Computed values

[DFT (PBEsol)] Cs₃Li₃As₂ (No. 166), lithium-site zinc (Zn_Li), 1 out of 12: a = 6.433 Å, length of lattice vector c = 22.33 Å, average distance from the impurity site to the 2 nearest atoms = 2.334 Å, per-atom volume change ΔV/V_0 = 0.280 %
[r2SCAN meta-GGA] Ti₄MoSi₃ (No. 65): a = 5.639 Å, unit-cell edge length b = 11.63 Å, length of lattice vector c = 3.593 Å
[r2SCAN meta-GGA] Mg₂Sn₂GeO₈ (No. 12), tin-site silicon (Si_Sn), 1 out of 4: a = 11.64 Å, unit-cell edge length b = 3.071 Å, length of lattice vector c = 9.681 Å, average distance from the impurity site to the 6 nearest atoms = 2.012 Å, per-atom volume change ΔV/V_0 = -3.279 %
[r2SCAN meta-GGA] Hf3Fe2Ni (P4/mmm): a = 3.114 Å, length of lattice vector c = 9.539 Å
[HSE06 hybrid DFT] scheelite SrWO₄: a = 5.447 Å, length of lattice vector c = 11.99 Å [experiment: a = 5.405, c = 11.9 Å (tetragonal)]
[r2SCAN meta-GGA] In6NAs5 (P3m1): a = 4.199 Å, length of lattice vector c = 20.61 Å
[r2SCAN meta-GGA] Ag₃Cu (No. 129): a = 2.871 Å, length of lattice vector c = 15.36 Å, mass density = 10.16 g/cm^3, average nearest-neighbor distance ⟨d_NN⟩ = 2.724 Å, shortest interatomic contact = 2.462 Å
[DFT (PBEsol)] CuPbF₆ (No. 2): a = 5.362 Å, unit-cell edge length b = 5.371 Å, length of lattice vector c = 5.601 Å
[HSE06 hybrid DFT] α-NaVO3 (C2/c), N substituting for O (2-fold site), 1 in 24: a = 10.62 Å, unit-cell edge length b = 9.758 Å, length of lattice vector c = 5.923 Å, average distance from the impurity site to the 2 nearest atoms = 1.844 Å, per-atom volume change ΔV/V_0 = 0.898 %
[r2SCAN meta-GGA] Pd₄In₃Al (No. 146): a = 7.347 Å, length of lattice vector c = 8.754 Å
[r2SCAN meta-GGA] Sc₂TeSe (No. 166): a = 4.001 Å, length of lattice vector c = 19.78 Å
[r2SCAN meta-GGA] Ti₄Ni₂P₃ (No. 38): a = 3.460 Å, unit-cell edge length b = 10.77 Å, length of lattice vector c = 6.315 Å
[r2SCAN meta-GGA] FeCo₄Ni₃B₄ (No. 38), cobalt-site ruthenium (Ru_Co) (next to 4 B, 2 Co and 9 Ni), 1 out of 12: a = 7.173 Å, unit-cell edge length b = 4.174 Å, length of lattice vector c = 7.051 Å, average distance from the impurity site to the 15 nearest atoms = 2.498 Å, per-atom volume change ΔV/V_0 = 1.461 %
[r2SCAN meta-GGA] Sr₂CuGaO₃S (No. 129): a = 3.858 Å, length of lattice vector c = 15.75 Å, mass density = 5.505 g/cm^3, average nearest-neighbor distance ⟨d_NN⟩ = 2.182 Å, shortest interatomic contact = 1.876 Å [experiment: a = 3.864 Å (powder XRD)]
[r2SCAN meta-GGA] CaY₂Al₉ (No. 166): a = 5.607 Å, length of lattice vector c = 26.19 Å
[r2SCAN meta-GGA] W3Rh5 (Amm2): a = 4.390 Å, unit-cell edge length b = 5.466 Å, length of lattice vector c = 9.567 Å